Relaxed structures from a DFT study of HfS2 (P-3m1) with N on 5.56% of the S sites (1.7×10²¹ cm⁻³); bulk layered crystal, periodic array of neutral dopants, at the undoped r2SCAN+rVV10 lattice

They can include metastable forms, forms that only their symmetry keeps from distorting, and reference structures, such as a clean host or a free molecule. Many lattices were held, and may come from another functional.

A doped cell (Hf9NS17), relaxed in r2SCAN+rVV10 on the undoped crystal's lattice:
{"group": "R3m", "cell": {"a": 10.891, "c": 17.64}, "sites": [["Hf", "9b", 0.2028, 0.1014, 0.108], ["Hf", "9b", 0.2207, 0.1103, 0.779], ["Hf", "9b", 0.2214, 0.4428, 0.11], ["N", "3a", 0, 0, 0.0678], ["S", "3a", 0, 0, 0.3629], ["S", "3a", 0, 0, 0.696], ["S", "9b", 0.105, 0.5525, 0.8615], ["S", "9b", 0.1088, 0.5544, 0.5243], ["S", "9b", 0.111, 0.2219, 0.5248], ["S", "18c", 0.0025, 0.3353, 0.6965]]}
